First-principles data

We ran r2SCAN on Al2B3N4P (space group No. 44) and found that its lattice constant a is 2.898 Å, its lattice constant b is 2.905 Å, its lattice constant c is 20.86 Å, its density is 3.279 g/cm³ and its mean distance to the nearest neighbour is 1.753 Å.

When Ag2O3 (space group Fdd2) (-1.5% uniaxial strain along [001]) is calculated with HSE06, the lattice constant a is 10.47 Å, the lattice constant b is 12.80 Å, the lattice constant c is 3.761 Å, the density is 6.950 g/cm³, the mean distance to the nearest neighbour is 1.958 Å and the shortest distance from Ag to its first shell of neighbours is 1.935 Å. In experiments on Ag2O3 (Fdd2), a = 10.49, b = 12.869, c = 3.664 Å (diffraction, on the paper's own axes). In experiments on unstrained Ag2O3 (Fdd2), the density is 7.084 g/cm³.

When CaYPt2 intermetallic (space group No. 123) (+1.5% uniaxial strain along [001]) is calculated with r2SCAN, the lattice constant a is 3.469 Å, the lattice constant c is 7.075 Å, the density is 10.12 g/cm³, the mean distance to the nearest neighbour is 2.987 Å, the shortest distance from Pt to its first shell of neighbours is 2.948 Å and the longest distance from Pt to its first shell of neighbours is 3.805 Å.

When V5W4 (space group P-3m1) is calculated with r2SCAN, the lattice constant a is 4.330 Å, the lattice constant c is 7.941 Å, the density is 12.75 g/cm³ and the mean distance to the nearest neighbour is 2.639 Å.

We ran r2SCAN on PtAg3 intermetallic (space group No. 221) and found that its lattice constant a is 4.052 Å, its density is 12.95 g/cm³, its mean distance to the nearest neighbour is 2.865 Å and its mean distance from Ag to its 12 nearest neighbours is 2.865 Å.

When SnPt2S2Se4 (space group C2) is calculated with r²SCAN+D3(BJ), the lattice constant a is 6.353 Å, the lattice constant b is 11.04 Å, the lattice constant c is 5.889 Å, the density is 7.153 g/cm³, the mean distance to the nearest neighbour is 2.466 Å and the β of the conventional cell is 92.81 °.

When ZrCo2P2 (space group P-3m1) (+2% uniaxial strain along [11-20]) is calculated with r2SCAN, the lattice constant a is 3.645 Å, the lattice constant c is 6.013 Å, the density is 6.422 g/cm³, the mean distance to the nearest neighbour is 2.273 Å, the shortest distance from Co to its first shell of neighbours is 2.174 Å and the longest distance from Co to its first shell of neighbours is 2.189 Å.

When Pt3TeS4Se (space group No. 146) is calculated with r²SCAN+D3(BJ), the lattice constant a is 6.337 Å, the lattice constant c is 15.52 Å, the density is 8.490 g/cm³, the mean distance to the nearest neighbour is 2.430 Å and the mean distance from Pt to its 6 nearest neighbours is 2.463 Å.

When ordered PbS0.5Se0.5 (space group No. 12) is calculated with r2SCAN, the lattice constant a is 14.25 Å, the lattice constant b is 4.296 Å, the lattice constant c is 7.438 Å, the density is 7.781 g/cm³, the mean distance to the nearest neighbour is 3.017 Å and the β of the conventional cell is 99.98 °.

We ran HSE06 on Ca2ZrTiN4 (calcium zirconium titanium nitride) (space group No. 10) (at 4 GPa) and found that its lattice constant a is 5.514 Å, its lattice constant b is 3.194 Å, its lattice constant c is 5.780 Å, its density is 4.734 g/cm³, its mean distance to the nearest neighbour is 2.217 Å and its mean distance from the Ti site to its 6 nearest neighbours is 2.141 Å.

We ran r2SCAN on Ba2AuIn3 (space group Cm) (+3% biaxial strain in the (001) plane) and found that its lattice constant a is 12.27 Å, its lattice constant b is 5.218 Å, its lattice constant c is 8.464 Å, its density is 7.010 g/cm³, its mean distance to the nearest neighbour is 3.161 Å and its shortest distance from In to its first shell of neighbours is 2.939 Å.

We ran r2SCAN on V4Mo3 intermetallic (space group No. 166) and found that its lattice constant a is 4.288 Å, its lattice constant c is 18.68 Å, its density is 8.233 g/cm³ and its mean distance to the nearest neighbour is 2.619 Å.

We ran r2SCAN on SrCaCoAl (space group Cm) and found that its lattice constant a is 7.170 Å, its lattice constant b is 4.140 Å, its lattice constant c is 8.316 Å, its density is 2.999 g/cm³, its mean distance to the nearest neighbour is 2.780 Å and its mean distance from Co to its 3 nearest neighbours is 2.390 Å.

When Cu3Au-type TiIr3 is calculated with r2SCAN, the lattice constant a is 3.851 Å, the density is 18.16 g/cm³, the mean distance to the nearest neighbour is 2.723 Å, the shortest distance from Ir to its first shell of neighbours is 2.723 Å and the longest distance from Ir to its first shell of neighbours is 2.723 Å. Experimentally, it has a = 3.858 Å (AuCu3 type).

When V2CGe MAX phase is calculated with r2SCAN, the lattice constant a is 3.001 Å, the lattice constant c is 12.03 Å, the density is 6.599 g/cm³, the mean distance to the nearest neighbour is 2.177 Å and the shortest distance from V to another atom is 2.035 Å. In experiments on V2CGe (P63/mmc), a = 3.001, c = 12.25 Å (Cr2AlC type) and the density is 6.5 g/cm³.

When Na2PbCdCl6 (space group R3) is calculated with r2SCAN, the lattice constant a is 6.990 Å, the lattice constant c is 18.86 Å, the density is 3.610 g/cm³, the mean distance to the nearest neighbour is 2.691 Å and the mean distance from Na to its 6 nearest neighbours is 2.813 Å.

When MgScZr2 intermetallic (space group No. 99) is calculated with r2SCAN, the lattice constant a is 3.217 Å, the lattice constant c is 9.022 Å, the density is 4.477 g/cm³ and the mean distance to the nearest neighbour is 3.189 Å.

We ran r2SCAN on Al2BAs3 (space group No. 156) (at 1.5 GPa) and found that its lattice constant a is 3.789 Å, its lattice constant c is 9.438 Å, its density is 4.096 g/cm³, its mean distance to the nearest neighbour is 2.258 Å, its shortest distance from Al to its first shell of neighbours is 2.376 Å and its longest distance from Al to its first shell of neighbours is 2.447 Å.

When Mg2SnTe2Se2 (space group No. 3) (at 6 GPa) is calculated with r2SCAN, the lattice constant a is 5.810 Å, the lattice constant b is 5.667 Å, the lattice constant c is 5.832 Å, the density is 5.019 g/cm³, the mean distance to the nearest neighbour is 2.564 Å and the mean distance from the Mg site to its 4 nearest neighbours is 2.601 Å.

We ran r2SCAN on In3GaAs3Sb (space group No. 6) (+1.5% uniaxial strain along [001]) and found that its lattice constant a is 7.504 Å, its lattice constant b is 4.295 Å, its lattice constant c is 7.628 Å, its density is 5.472 g/cm³, its mean distance to the nearest neighbour is 2.592 Å and its shortest distance from Sb to its first shell of neighbours is 2.658 Å.

We ran r2SCAN on B4P2AsSb (space group No. 38) (at 2.5 GPa) and found that its lattice constant a is 3.352 Å, its lattice constant b is 6.715 Å, its lattice constant c is 9.549 Å, its density is 4.664 g/cm³, its mean distance to the nearest neighbour is 2.012 Å and its shortest distance from As to its first shell of neighbours is 2.065 Å.

When TaPt2SeS4Te (space group Cm) is calculated with r²SCAN+D3(BJ) (remark: doubtful: two programs disagree under rVV10), the lattice constant a is 13.20 Å.

When Mn2RhB2 (manganese rhodium boride) (space group No. 65) is calculated with r2SCAN, the lattice constant a is 2.976 Å, the lattice constant b is 10.94 Å, the lattice constant c is 3.075 Å, the density is 7.774 g/cm³, the mean distance to the nearest neighbour is 2.057 Å and the shortest distance from Rh to its first shell of neighbours is 2.253 Å.

When anti-CdI2-type dititanium monoxide (-2% uniaxial strain along [1-100]) is calculated with r2SCAN, the lattice constant a is 2.913 Å, the lattice constant c is 4.833 Å, the density is 5.160 g/cm³, the mean distance to the nearest neighbour is 2.120 Å, the shortest distance from Ti to its first shell of neighbours is 2.120 Å and the longest distance from Ti to its first shell of neighbours is 2.145 Å. When unstrained Ti2O (hexagonal, P-3m1) is measured, a = 2.959, c = 4.845 Å and the density is 5 g/cm³ (X-ray density).